Computed values

We ran PET-OMat-S (machine-learned potential) on Rh<sub>5</sub>VNb<sub>4</sub> in #123 ((001) in-plane biaxial strain of +1.5%) and found that its mean atomic volume is 16 Å³ per atom.
When NaCl-type YSe (1.5 GPa) is calculated with SevenNet-0 (machine-learned potential), the mean atomic volume is 24 Å³ per atom. When YSe (Fm-3m) at ambient pressure is measured, the volume is 23.19 Å³/atom (diffraction).
When Gd3Pt2AuIn3 in P-62m is calculated with HSEsol, the mean atomic volume is 22 Å³ per atom.
When MoCaBa<sub>2</sub>O<sub>6</sub> in #87 is calculated with PET-OMat-S (machine-learned potential), the mean atomic volume is 15 Å³ per atom. In the lab, MoCaBa2O6 (Fm-3m) shows a volume of 14.71 Å³/atom (diffraction).